Simulation summary

[HSE06@PBE] Zn2CaAs2 (10-11) (P-3m1, No. 164), 12.9 Å film: electron affinity = 3.59 eV
[GGA-PBEsol] disilicon dinitride oxide (110) (Cmc21, No. 36), 14.1 Å film: electron affinity = 3.01 eV
[GGA-PBEsol] hexagonal cadmium telluride (10-10), 4.0 Å film: electron affinity = 3.53 eV; vs measured: CdTe (cubic, F-43m): electron affinity = 4.4 eV
[r2SCAN+rVV10] Sn3PbO4 (Amm2, No. 38), free-standing 2D crystal, 2 layers (remark: doubtful): electron affinity = 3.97 eV
[LDA] Al2GaNP2 (100) (I-4m2, No. 119), 7.3 Å film: electron affinity = 4.42 eV
[PBE+D3] CdO (F-43m), (110) surface, 14.6 Å film: electron affinity = 5.13 eV
[r²SCAN] PbSn4S3Te2 (11-20) (R3m, No. 160), 8.6 Å film: electron affinity = 3.56 eV
[GGA-PBEsol] Mg4SSe3 (P-6m2), (11-20) surface, 8.9 Å film: electron affinity = 3.23 eV
[GGA-PBE] GeSSe, free-standing 2D crystal (remark: doubtful): electron affinity = 5.92 eV
[GGA-PBE] SnMgP2 (110) (I-42d, No. 122), 8.4 Å film: electron affinity = 4.31 eV
[PBE+D4] Ga3Al2P5 (Cm), (010) surface, 7.7 Å film: electron affinity = 4.24 eV
[rVV10] beta-magnesium chloride, free-standing 2D crystal, 1 layer: electron affinity = 2.49 eV
[SCAN] hafnium oxide (100) (Pca21, No. 29), 5.2 Å film: electron affinity = 3.22 eV; vs measured: HfO2 (phase not stated): electron affinity = 2.5 eV
[LAK] indium arsenide, (110) surface slab, about 9 Å thick, with Sb for the outermost As: electron affinity = 3.62 eV
[GGA-PBE] HfBaO2 (11-20) (R3m, No. 160), 5.6 Å film: electron affinity = 2.11 eV
[GGA-PBE] AlInN2 (11-20) (P3m1, No. 156), 9.9 Å film: electron affinity = 4.23 eV
[r²SCAN] germanium-I (111), 10.0 Å film, hydrogen-capped: electron affinity = 4.07 eV
[GGA-PBE] diamond cubic silicon (001), 8.2 Å film, hydrogen-capped: electron affinity = 3.66 eV
[r²SCAN] Zr2Pt2SeS7, sheet (remark: doubtful): electron affinity = 5.28 eV
[HSE06@PBE] hafnium germanate (100) (Cmmm, No. 65), 9.9 Å film: electron affinity = 6.74 eV
[GGA-PBEsol] Zn2HgTe3 (11-20) (P3m1, No. 156), 8.8 Å film: electron affinity = 3.85 eV
[GGA-PBEsol] lithium niobite (LiNbO2), (11-20) face, 7.2 Å film: electron affinity = 2.72 eV
[GGA-PBE] β-gallium oxide (100), 6.0 Å film: electron affinity = 4.78 eV; vs measured: electron affinity = 4 eV (single crystal, (100) face, photoemission spectroscopy)
[HSE] Ga2InSe3, free-standing 2D crystal (remark: doubtful): electron affinity = 3.63 eV
[GGA-PBE] RbYCdAs2 (Cmc21), (010) surface, 7.5 Å film: electron affinity = 2.91 eV
[r²SCAN] CdTiBr6, sheet: electron affinity = 5.56 eV
[HSE06@PBE] tungsten trisulfide (P4/ncc, No. 130), free-standing 2D crystal, 3 layers: electron affinity = 4.38 eV
[r²SCAN] AlIn2P2Sb (100) (Imm2, No. 44), 10.5 Å film: electron affinity = 4.18 eV
[GGA-PBE] wurtzite magnesium telluride (10-10) (P63mc, No. 186), 7.9 Å film: electron affinity = 3.29 eV
[HSE06@PBE] tetragonal strontium molybdate (001), 12.2 Å film: electron affinity = 2.92 eV
[HSEsol] GaIn2As3 (11-20) (P3m1, No. 156), 8.4 Å film: electron affinity = 3.81 eV
[GGA-PBEsol] Y2LuLaO6 (010) (Cm, No. 8), 5.5 Å film: electron affinity = 1.51 eV